First-principles data

[r2SCAN] double perovskite Ca₂OsInO₆, neutral calcium-on-indium antisite, 40-atom supercell, referenced to the pure elements (remark: not the ground state): defect formation energy = -2.44 eV
[rev-vdW-DF2] Ba2Pd3AuIn4 (C222), Sr substituting for Ba, 1 in 6 (remark: doubtful: it includes the strain energy of another functional's geometry): ΔE_sub = 0.09 eV
[HSE06] La₂CuZnSi₂ (P6̄m2), neutral lanthanum monovacancy, 24-atom supercell: electronic DOS in a window of about ±0.4 eV centered on the Fermi energy = 0.394 states/eV per atom
[r2SCAN] SrMgIrGe₂ (I4̄m2), lead on the germanium site, substituted fraction x = 1/10: ΔE_sub = 0.87 eV
[r2SCAN+rVV10] Ta₂SnTe₆ (C2/m): average volume per atom = 29.2 Å³ per atom
[PBEsol+DMFT] delafossite PdCoO2 (R-3m), Hf substituting for Co, 1 in 7: largest screened d-shell local moment in the paramagnetic phase = 0.153 Bohr magnetons, largest equal-time local magnetic moment of any d shell = 1.034 Bohr magnetons
[r2SCAN+rVV10] SrZnSbF (P4/nmm), neutral oxygen in an interstitial position, 32-atom supercell, referenced to the pure elements (remark: doubtful: it includes the strain energy of another functional's geometry): defect formation energy = -2.18 eV
[HSE06+D3(BJ)] Pd4Se7S (P3m1): theoretical E_gap = 0.00 eV
[PBEsol] Sc2ZrGaN (P4/mmm), neutral Ga vacancy, 40-atom cell, from the pure elements: defect formation energy = 4.00 eV
[PBEsol] BiSb₃Te₆ (P2₁/m), (010) facet, 6.4-Å-thick slab: ionization potential = 4.39 eV
[r2SCAN+D3(BJ)-ATM] ordered In₀.₄Al₀.₆P (I4̄m2), tin on the phosphorus site (next to 4 In), substituted fraction x = 1/25: theoretical width of the largest electronic gap close to EF = 1.187 eV, theoretical highest occupied to lowest unoccupied eigenvalue gap = 0.000 eV
[PBEsol] NiAs-type aluminum arsenide: average volume per atom = 18.1 Å³ per atom; vs observed: AlAs (F-43m): volume 22.67 Å³/atom (diffraction)